First-principles data

PET-OMat-S (machine-learned potential) run on LaScNi4In2 (space group #187) finished: average volume per atom = 18 Å³/atom
LDA run on HfTaGa (space group #129) finished: average volume per atom = 18 Å³/atom
LDA run on Ca3NF3 (space group #221) finished: average volume per atom = 15 Å³/atom
LDA run on Al4CSO3 (space group Cmc21) finished: average volume per atom = 13 Å³/atom
r2SCAN run on LuAl2Si2 (space group #164), ε_biax = +1.6% in the (0001) plane finished: average volume per atom = 20 Å³/atom
MACE-MPA-0 (machine-learned potential) run on In5PBi2Sb2 (space group R3m) finished: average volume per atom = 35 Å³/atom
LDA run on Ba2PbSrO4 (space group #123) finished: average volume per atom = 18 Å³/atom
r2SCAN run on Nb3In (space group P4/mmm) finished: average volume per atom = 19 Å³/atom [experiment: Nb3In (Pm-3n): volume 18.64 Å³/atom (diffraction)]
MS-PBEl run on GaBP2 (space group P3m1), +2% uniaxial strain along [1-100] finished: average volume per atom = 16 Å³/atom
r2SCAN run on AlInNb2O8 (space group P2) finished: average volume per atom = 11 Å³/atom
HSE06+D3 run on YClBr2 (space group C2/m), +1.5% biaxial strain in the (001) plane finished: average volume per atom = 36 Å³/atom
r2SCAN run on HgZn2Se3 (space group C2) finished: average volume per atom = 23 Å³/atom